Calculated properties

Q: What does HSE06 give for Cl6CrMgRb (P312)?
A: The largest spin moment on one atom is 2.962 μB.

Q: What does PBEsol give for MoNi14V (Imm2)?
A: The formation energy is -0.06 eV per atom.

Task: estimate the r2SCAN result for MoNb2O8 (Cmm2) (at 7.5 GPa).
Answer: computed smallest direct gap 2.081 eV

Task: estimate the SevenNet-l3i5 (machine-learned potential) result for BiLa4SSe2 (Fmmm).
Answer: shear modulus (Hill average) 25.25 GPa, Young's modulus (Hill average) 67.45 GPa, Poisson's ratio (Hill average) 0.336, longitudinal speed of sound in a polycrystal 3.924 km/s, transverse speed of sound in a polycrystal 1.951 km/s and elastic Debye temperature 210.1 K

Task: estimate the r²SCAN+rVV10 result for Pt3S2Se2Te2 (P3m1) (remark: doubtful: the k-mesh, or the interpolation on it, may be too coarse).
Answer: density of states within about 0.2 eV of the Fermi level 0.208 states/eV per atom

Q: What does PBEsol give for Co2Nb3NiSi3 (P3m1) (-1% uniaxial strain along [0001])?
A: The volume is 14.8 Å³ per atom.

Task: estimate the PBEsol result for Al3Co2Fe7 (C2/m).
Answer: volume 11.2 Å³ per atom

Task: estimate the HSE06 result for CoIr4Pd3Sr8 (R3m).
Answer: magnetic moment 0.12 μB per atom

Q: What does TPSS give for C2NbSi (P3m1)?
A: The density of states within about 0.4 eV of the Fermi level is 0.336 states/eV per atom.

Q: What does evGW0@PBEsol give for Pb3STe2 (P3m1)?
A: The computed band gap is 1.13 eV.

Q: What does LDA give for rutile-type zirconium(IV) oxide (remark: doubtful: it includes the strain energy of another functional's geometry)?
A: The energy relative to the P3121 structure is -409.3 meV/atom.

Task: estimate the HSE06 result for Fe2Pd3Ni3 (Pmmm) (-3% biaxial strain in the (001) plane, other dimensions held).
Answer: magnetic moment 1.30 μB per atom

Q: What does PBEsol give for ScRhIn5 (P4/mmm)?
A: The reflectance at 589 nm is 58.53 %, the refractive index at 589 nm is 3.389, the extinction coefficient at 589 nm is 3.664, the refractive index at 193 nm is 0.747 and the extinction coefficient at 193 nm is 2.237.

Q: What does PBEsol give for O6TaYZr (P-31c)?
A: The formation energy is -3.35 eV per atom.

Q: What does PBEsol give for Al7As2Bi3Sb2 (R3m)?
A: The volume is 28.5 Å³ per atom.

Task: estimate the PBEsol result for CMoNZr (P3m1).
Answer: density of states within about 0.2 eV of the Fermi level 0.404 states/eV per atom

Q: What does HSE06 give for HfMgO6Sc2 (R3)?
A: The formation energy is -3.55 eV per atom.

Task: estimate the optB88-vdW result for monoclinic benzene (C6H6) (P21/c) (+3% biaxial strain in the (001) plane, other dimensions held) (remark: doubtful).
Answer: hole mass (harmonic mean over directions) 3.107 m_e

Q: What does r2SCAN give for CoNi2Rh3Al6 (Pm)?
A: The formation energy is -0.88 eV per atom.

Task: estimate the optB88-vdW result for Au6InSn (Cmmm) (+2.25% shear strain between [100] and [010]).
Answer: density of states within about 0.2 eV of the Fermi level 0.364 states/eV per atom

Task: estimate the MS0 result for Cr3RuV2 (R-3m) (on the lattice of Ta2Cr3Ru).
Answer: magnetic moment 0.20 μB per atom

Task: estimate the LDA result for Fe5Sn (P-3m1).
Answer: density of states within about 0.2 eV of the Fermi level 0.894 states/eV per atom, spin polarisation near the Fermi level -21.58 % and largest spin moment on one atom 2.361 μB

Q: What does WC give for VCo (Pm-3m)?
A: The magnetic moment is 0.91 μB per atom.

Q: What does PET-OMat-S (machine-learned potential) give for Hf2Fe2RhPdAl2 (P-4m2)?
A: The shear modulus (Hill average) is 70.30 GPa, the Young's modulus (Hill average) is 186.0 GPa, the elastic constant C11 is 274.5 GPa, the elastic constant C12 is 111.6 GPa, the elastic constant C13 is 140.0 GPa and the elastic constant C33 is 244.6 GPa.

Q: What does LDA give for VMo3B4 (Pm)?
A: The density of states within about 0.4 eV of the Fermi level is 0.515 states/eV per atom.

Task: estimate the HSE06 result for Li3O4Rh (I4/mmm).
Answer: computed band gap 0.00 eV

Q: What does HSE06 give for FeInO4 (I41md) (remark: doubtful: this method may have relaxed the cell to another structure than the given one)?
A: The computed band gap is 1.95 eV.

Task: estimate the rev-vdW-DF2 result for PtS8Sn2Ta (P2/m) (-0.5% biaxial strain in the (001) plane) (remark: doubtful: the average over energy may be far from the value at the Fermi level itself, and can even change the other way).
Answer: density of states within about 0.4 eV of the Fermi level 0.248 states/eV per atom

Task: estimate the r2SCAN result for ZrSnMoO6 (Cm).
Answer: mean distance from the Sn site to its 7 nearest neighbours 2.161 Å

Measurements on unstrained UFe3B2 (P6/mmm) find a volume of 11.04 Å³/atom (diffraction).
Task: estimate the r2SCAN result for UFe3B2 (P6/mmm) (+1.5% biaxial strain in the (0001) plane).
Answer: volume 10.6 Å³ per atom

Task: estimate the HSE06 result for Na3AsS4 (sodium tetrathioarsenate) (I-43m).
Answer: electron effective mass 0.58 electron masses

Task: estimate the r2SCAN result for TiNiPb (F-43m) (on the lattice of TiPtPb).
Answer: magnetic moment 0.00 μB per atom